{"compound": "PbSnSb2", "space_group": "R3m", "method": "DFT (PBE)", "enthalpy of formation [eV per atom]": 0.13}
{"compound": "Pt6GaSb", "space_group": "P4/mmm", "method": "PW91", "mean density of states in a window of roughly ±0.2 eV centred on EF [states/eV per atom]": 0.403}
{"compound": "MgGeN2", "space_group": "P3m1", "method": "GW (G0W0@PBE)", "theoretical E_gap [eV]": 1.34, "experiment": "MgGeN2 (Pna21): band gap = 4.28 eV (film, optical transmittance)"}
{"compound": "In2PAs", "space_group": "P3m1", "system": "P3m1 order with 25% unlike pairs", "method": "GFN1-xTB (tight binding)", "average volume per atom [Å³ per atom]": 27.3}
{"compound": "CdZnSeTe", "space_group": "R3m", "system": "-3.6% biaxial strain in the (10-10) plane", "method": "rSCAN", "theoretical Eg (direct) [eV]": 1.033}
{"compound": "GaAl3As3P", "space_group": "R3m", "method": "r2SCAN meta-GGA", "elastic-constant Debye temperature TD [K]": 414.4}
{"compound": "Pd2Ni3Si3As6", "space_group": "I-43m", "method": "DFT (PBE)", "average volume per atom [Å³ per atom]": 17.7}
{"compound": "wurtzite SiGe", "space_group": "P63mc", "system": "-2.4% biaxial strain in the (11-20) plane", "method": "LAK", "strain energy per atom [meV/atom]": 16.35, "average in-plane stress (σxx + σyy)/2 (tensile > 0) [GPa]": -5.133}